Simulation summary

| Compound | Symmetry | System | Method | Remark | Result | experiment |
|---|---|---|---|---|---|---|
| cubic Cs$_3$Sb | - | -1.2% uniaxial strain along [110] | PBEsol | doubtful | mean electronic relative permittivity 8.159; long-wavelength refractive index (mean over directions) 2.856 | unstrained Cs3Sb (phase not stated): refractive index 2.96 (at 532 nm) |
| BaAl2TiO6 | P21/m | - | rigid-ion Morse (force field) | - | volume 12.9 Å³ per atom | - |
| PtCo$_3$Si$_4$ | R3, #146 | - | PBEsol | - | density 8.791 g/cm³; mean distance to the nearest neighbour 2.340 Å; lattice constant a 6.343 Å; lattice constant c 7.876 Å; mean distance from the Pt site to its 13 nearest neighbours 2.609 Å | - |
| Na3As-type Na$_3$Sb | - | at 1.5 GPa | HSE06@PBE | - | theoretical smallest direct gap 1.216 eV | Na3Sb (hexagonal, Na3As type, P63/mmc): band gap 1.1 eV (n-type) |
| monoclinic Ca2 Hf1 O6 Ru1 | C2/m | - | PBE | - | volume 12.4 Å³ per atom | - |
| TaSnS$_2$Se$_2$ | P3m1, #156 | -2.4% biaxial strain in the (0001) plane | PBE+D3(BJ) | - | lattice constant a 3.491 Å; lattice constant c 12.02 Å; density 6.831 g/cm³; mean distance to the nearest neighbour 2.550 Å; shortest distance from Sn to its first shell of neighbours 2.538 Å; longest distance from Sn to its first shell of neighbours 2.642 Å | - |
| ZrSi$_5$N$_8$ | I$\bar{4}$, #82 | -1.5% biaxial strain in the (001) plane | LDA | doubtful | hole mass (harmonic mean over directions) 2.314 m_e | - |
| CaPd2P2 | I4/mmm | +3% biaxial strain in the (001) plane, other dimensions held | PET-OMat-S (machine-learned potential) | - | lowest optical phonon at the zone centre (negative if imaginary) 58.87 cm⁻¹ | - |
| NaCl-type ZrS | - | - | LDA | doubtful | density of states within about 0.2 eV of the Fermi level 0.649 states/eV per atom; mean Fermi velocity 8.392 10⁵ m/s | - |
| Ca$_3$Au$_8$ | Im$\bar{3}$m, #229 | - | r2SCAN | - | lattice constant a 9.949 Å; density 11.44 g/cm³; mean distance to the nearest neighbour 2.848 Å | - |
| Fe$_5$Co$_4$Ni | P4/mmm, #123 | - | PBEsol | - | magnetic moment 2.12 μB per atom | Fe5Co4Ni (alloy, Im-3m): saturation moment per atom 2.126 μB (300 K, VSM saturation at room temperature) |
| BiMn$_2$ScO$_6$ | R3, #146 | -2.4% biaxial strain in the (0001) plane, other dimensions held | HSE06 | - | theoretical band gap 0.66 eV | - |